Calculated properties

crystal	space group	case	theory	remark	ionisation energy [eV]	lab value
monoclinic Pt2HfSe6	C2/m, monoclinic	atomically thin sheet, 2-layer slab	DFT-LDA	-	5.45	-
orthorhombic SiSn	Amm2, orthorhombic	(0 1 0)-oriented surface, d_slab = 12.7 Å, hydrogen termination	GGA-PBEsol	-	4.47	-
orthorhombic Zr3HfO8	Immm, orthorhombic	(0 1 0)-oriented surface, t_film = 6.9 Å	GGA-PBE	-	7.31	-
diantimony trisulfide	-	atomically thin sheet	GGA-PBE	-	5.90	-
TiSiC2	P3m1	(11-20) surface, 9.7 Å film	HSE06 hybrid DFT	-	4.63	-
Sb4Se3Te3	-	substitutional S on the Te site (site 3 of 3) in a sheet, substituted fraction x = 1/6	GGA-PBEsol	doubtful	5.07	-
orthorhombic GaSc2N3	Immm, orthorhombic	(0 1 0)-oriented surface, t_film = 8.9 Å	GGA-PBE	-	4.11	-
trigonal AlGaAsSb	P3m1, trigonal	(11-20)-oriented surface, t_film = 8.3 Å	r2SCAN meta-GGA	-	5.24	-
rhombohedral BiSbTe3	R3m, rhombohedral	atomically thin sheet, 3-layer slab	PBE+D3(BJ)	doubtful	4.67	-
monoclinic InBi2SbTe6	Cm, monoclinic	atomically thin sheet, 2-layer slab	DFT-LDA	doubtful	5.34	-
trigonal Cd2SeTe	P3m1, trigonal	(11-20)-oriented surface, t_film = 11.3 Å	GGA-PBE	-	5.46	-
Zn2HgCdCl8	-	atomically thin sheet	PBE+D4+U	-	7.56	-
PbGe3SSe2Te	-	atomically thin sheet	GGA-PBE	doubtful	4.37	-
rhombohedral zinc silicon nitride	R3m, rhombohedral	(11-20)-oriented surface, t_film = 6.1 Å	GGA-PBE	-	5.63	-
SnSiC2	I-42d	(110) surface, 10.1 Å film	rev-vdW-DF2	-	5.39	-
InSe	-	Zn substituting for In in a sheet, 1 in 24	r2SCAN meta-GGA	doubtful	5.95	-
In2AlAsSb2	Imm2	(010) surface, 13.2 Å film	r2SCAN meta-GGA	-	4.78	-
trigonal ZnMgO2	P3m1, trigonal	(11-20)-oriented surface, t_film = 4.9 Å	GGA-PBEsol	-	5.71	-
monoclinic ReCsN2F2	C2/c, monoclinic	(0 0 1)-oriented surface, t_film = 9.2 Å	GGA-PBEsol	-	5.25	-
monoclinic Cd3SSeTe	Cm, monoclinic	(0 1 0)-oriented surface, t_film = 8.7 Å	AM05	-	5.67	-
3R-moly disulfide	-	atomically thin sheet, 4-layer slab	HSE06@PBE	doubtful: the step to a band edge, which was taken from another method's bands, may not hold here	5.23	MoS2 (2H monolayer, P63/mmc): ionisation energy = 6.02 eV (monolayer, UPS)
orthorhombic Ge5Si	Imm2, orthorhombic	(1 0 0)-oriented surface, d_slab = 6.1 Å, hydrogen termination	PBE0@PBE	-	5.40	-
Sb4SeTe5	C2/m	(010) surface, 6.3 Å film	HSE06 hybrid DFT	doubtful: the step to a band edge, which was taken from another method's bands, may not hold here	4.98	-
zircon-type yttrium orthoarsenate	I41/amd, tetragonal	(1 1 0)-oriented surface, t_film = 10.0 Å	DFT-LDA	-	7.88	-
trigonal Cd2BaSb2	P-3m1, trigonal	(10-11)-oriented surface, t_film = 7.3 Å	DFT-LDA	-	3.80	-
gallium mononitride	-	(11-20)-oriented surface, t_film = 4.8 Å	PBE0@PBE	-	6.84	GaN (P63mc): ionisation energy = 7.5 eV (p-type; sum of electron affinity and band gap)
Sc2Se2Te	-	atomically thin sheet	GGA-PBEsol	doubtful	5.50	-
aluminium nitride	-	(11-20)-oriented surface, t_film = 7.8 Å	AM05	-	5.73	AlN (P63mc): ionisation energy = 9.5 eV (air-exposed epitaxial film, unchanged after sputter and anneal, synchrotron ARUPS)
tetragonal SnGeO4	P-421m, tetragonal	(0 0 1)-oriented surface, t_film = 12.2 Å	PBE+D3(BJ)	-	6.00	-
trigonal magnesium silicon nitride	P3m1, trigonal	(11-20)-oriented surface, t_film = 9.3 Å	GGA-PBE	-	4.70	-
SrS	-	(001) film, about 12 Å thick	GGA-PBEsol	-	4.16	-
Cd5S3Se2	R-3m	(11-20) surface, 4.0 Å film	GGA-PBE	-	5.38	-